Computed values

At the r²SCAN+rVV10 level, a sheet of FeNb2S6 (space group C2/m) (1 layer) shows an average nearest-neighbor distance of 2.353 Å, a vertical distance between the top and bottom atoms of 3.613 Å, an a-axis lattice constant of 3.296 Å and a lattice parameter b of 17.59 Å.
According to HSE06, the (100) surface of Ca4BiTe2I (space group I4/mmm) (9.5 Å film) has a γ_surf of 0.31 J/m^2.
At the PET-MAD-S 1.6 (machine-learned potential) level, an Ag2I4Te(100) slab (space group I4/m, tetragonal) (film thickness 12.0 Å) shows a γ_surf of 0.21 J/m^2.
According to PBEsol, Ni substituting for Ti in alpha-Ti (space group P63/mmc) (1 in 36) has a ΔE_sub of -0.10 eV.
Experiment gives undoped Cu2S4SiSr (P3121) a band gap of 3.04 eV (powder, 295 K, diffuse reflectance). At the DSH level, a germanium-for-silicon substitution in Cu2S4SiSr (space group I-42m, tetragonal) (1/4 substitution) shows a calculated largest energy gap near the Fermi level of 2.903 eV and a calculated energy gap between occupied and unoccupied states of 2.903 eV.
According to HISS, monoclinic AlNbO4 has a calculated largest energy gap near the Fermi level of 6.063 eV and a calculated energy gap between occupied and unoccupied states of 6.063 eV.
At the HSE06 level, a CCr3(010) slab (space group Pnma, orthorhombic) (film thickness 13.2 Å) shows a workfunction of 4.32 eV.
At the PBEsol level, a Ga8Pt6Si(0001) slab (space group R-3, rhombohedral) (film thickness 10.5 Å) shows a workfunction of 4.23 eV.
According to PET-MAD-S 1.6 (machine-learned potential), Cu2Pd5Ti (space group I4/mmm, tetragonal) has an incompressibility of 149 GPa.
At the HSE06 level, a neutral tantalum antisite on the molybdenum site (next to 8 Mo) in Mo5Ta3 (space group P4/mmm, tetragonal) (calculated in a cell of 32 atoms) shows a D(E) averaged from about 0.4 eV below to about 0.4 eV above E_F of 0.500 states/eV per atom.
At the DD-r²SCANH level, a selenium-for-sulfur substitution (site 1 of 6) in ordered Cd0.875Zn0.125S (space group Amm2, orthorhombic) (1/16 substitution) shows a calculated largest energy gap near the Fermi level of 2.630 eV and a calculated energy gap between occupied and unoccupied states of 2.630 eV.
According to HSE06, an AlIrMnNb(110) slab (space group F-43m, cubic) (film thickness 8.6 Å) (remark: doubtful) has a calculated energy band gap of 0.39 eV.
At the r²SCAN+D3(BJ)-ATM level, a copper-for-cadmium substitution in ordered Mg0.5Cd0.25Zn0.25S (space group I-42m, tetragonal) (1/4 substitution) shows a ΔE_sub of 1.87 eV.
At the PBEsol level, Si substituting for Al in Zr5AlSn3 (space group P63/mcm) (1 in 4) shows a ΔE_sub of -1.21 eV.
At the vdW-DF-cx level, an ordered Cd0.5Zn0.5S0.5Se0.5(010) slab (space group Pm, monoclinic) (film thickness 6.0 Å) shows an E_vac − E_CBM of 3.60 eV.
At the r²SCAN+rVV10 level, a MoTa7(100) slab (space group I4/mmm, tetragonal) (film thickness 9.2 Å) shows a γ_surf of 2.90 J/m^2.
According to HSE06, Sb substituting for Ge (site 6 of 8) in Ge8S3SeTe4 (space group Cm) (4.17% Sb) has a calculated largest energy gap near the Fermi level of 0.343 eV and a calculated energy gap between occupied and unoccupied states of 0.000 eV.
At the r²SCAN+SOC level, a neutral native ruthenium interstitial in BaGe2Ru2 (space group Fddd, orthorhombic) (30-atom cell, chemical potentials of the pure elements) (remark: doubtful: it includes the strain energy of another functional's geometry) shows a formation energy of 2.71 eV.
According to r²SCAN, AsIn3NSb (space group Cm, monoclinic) has an a-axis lattice constant of 13.85 Å, a lattice parameter b of 4.123 Å, a lattice parameter c of 5.837 Å, a theoretical density of 6.090 g/cc, an average nearest-neighbor distance of 2.372 Å and a conventional unit-cell parameter β of 114.7 °.
At the HSE06 level, a GeNiV(010) slab (space group P2_1/m, monoclinic) (film thickness 12.1 Å) (remark: doubtful: it includes the strain energy of another functional's geometry) shows a γ_surf of 2.25 J/m^2.
At the r²SCAN level, a Ge2NbTi2(100) slab (space group P4/mbm, tetragonal) (film thickness 6.8 Å) shows a γ_surf of 2.41 J/m^2.
According to PET-MAD-S 1.6 (machine-learned potential), an AlMg2NaSe4(100) slab (space group I-42m, tetragonal) (film thickness 9.4 Å) has a γ_surf of 0.69 J/m^2.
At the r²SCAN level, a manganese-for-iron substitution in FeLa2NaO6 (space group R-3, rhombohedral) (1/4 substitution) (remark: doubtful) shows a ΔE_sub of -0.74 eV.
According to MACE-MPA-0 (machine-learned potential), CaMgO6Ru2 (space group P312, trigonal) (remark: not the ground state) has an atomic volume of 12.5 Å³ per atom.